Computed values

compound	space group	case	method	remark	result	experiment
monoclinic La2CoRu2Ni	C2/m	-	MACE-MPA-0 (machine-learned potential)	-	bulk modulus 113 GPa	-
triclinic C10H5ClO3	P-1	at a pressure of 4 GPa	DD-r2SCANH	-	theoretical band gap 4.86 eV	-
monoclinic Si2HCl5	P21/c	-	DFT-r2SCAN	-	hole mass (harmonic mean over directions) 3.512 m_e	-
ScAl6GaN8	P3m1	+1.2% uniaxial strain along [0001]	MACE-MPA-0+D3(BJ) (machine-learned potential)	-	volume 11.1 Å³/atom	-
rhombohedral Sc2FeVO6	R3	-2.4% isotropic strain within the (0001) plane	DFT-HSE06	-	magnetic moment 0.70 μB/atom	-
tetragonal Hf5MoNi4	P4/mmm	lattice fixed to that of Hf5MoRu4	HISS	-	density of states within about 0.2 eV of the Fermi level 0.562 states/eV per atom	-
InGa2	I4/mmm	+1% biaxial strain in the (001) plane	DFT-HSE06	-	density of states within about 0.2 eV of the Fermi level 0.378 states/eV per atom; mean Fermi velocity 14.59 10⁵ m/s	-
SiCl4	I-43m	at 1.5 GPa	HSE06+BSE	-	median energy of the optical transitions 9.784 eV	-
orthorhombic ZrNb3AlN5	Imm2	lattice fixed to that of ZrNb3CrN5	DFT-PBEsol	-	density of states within about 0.2 eV of the Fermi level 0.451 states/eV per atom	-
rhombohedral Nb3Mo3PbGe	R3	-	DFT-r2SCAN	-	density of states within about 0.2 eV of the Fermi level 0.423 states/eV per atom; shear modulus (Hill average) 97.61 GPa; Young's modulus (Hill average) 252.5 GPa; elastic constant C11 330.0 GPa; elastic constant C12 135.7 GPa; elastic constant C13 147.4 GPa	-
C14H24Sn2	C2/m	-	r2SCAN+D3(BJ)	doubtful	electron effective mass 2.30 m_e	-
rhombohedral Sn2Ge2Si3	R3m	+1.6% isotropic strain within the (0001) plane	SCAN	-	energy relative to the unstrained cell 6.062 meV/atom; mean in-plane stress, positive in tension 2.432 GPa	-
monoclinic benzene (C6H6)	P21/c	+3% biaxial strain in the (001) plane, other dimensions held	rVV10	-	energy relative to the unstrained cell 0.971 meV/atom; mean in-plane stress, positive in tension 0.504 GPa	-
tetragonal V5RhIn2	P-4m2	shear strain of +4.5% between the [100] and [001] directions	SCAN	-	density of states within about 0.2 eV of the Fermi level 0.618 states/eV per atom	-
monoclinic Ba2ZrBiO6	P21/c	-	DFT (LDA)	-	density of states within about 0.4 eV of the Fermi level 0.199 states/eV per atom	-
triclinic C20H10N2	P-1	at a pressure of 1.5 GPa	r2SCAN+D3(BJ)	-	volume 9.1 Å³/atom	C20H10N2 (P-1) at ambient pressure: volume = 10.24 Å³/atom (100 K, diffraction)
rhombohedral La2Rh3Ag	R-3m	-	DFT-PBEsol	-	elastic constant C33 202.3 GPa; elastic constant C44 27.84 GPa; Poisson's ratio (Hill average) 0.372; longitudinal speed of sound in a polycrystal 4.252 km/s; transverse speed of sound in a polycrystal 1.918 km/s; elastic Debye temperature 242.0 K	-
tetragonal LaTaO4 (lanthanum tantalate)	I41/a	-	TASK	-	electron effective mass 2.42 m_e	-
tetragonal Rb2AgBr7	I4/mmm	-	LAK	-	electron effective mass 0.23 m_e	-
orthorhombic Cr3Cu	Cmmm	-	AM05	-	formation energy 0.16 eV/atom	-
monoclinic LiH3NCl	P21	-	OFR2	-	electron effective mass 0.52 m_e	-
Nb2Mo2AgCu3	P4mm	-	DFT-r2SCAN	-	volume 15.2 Å³/atom	-
orthorhombic Ga2BN3	Imm2	at a pressure of 10 GPa	WC	-	volume 9.1 Å³/atom	-
triclinic C13H12N2O2	P-1	+2.4% isotropic strain within the (001) plane	rVV10	doubtful	hole mass (harmonic mean over directions) 4.426 m_e	-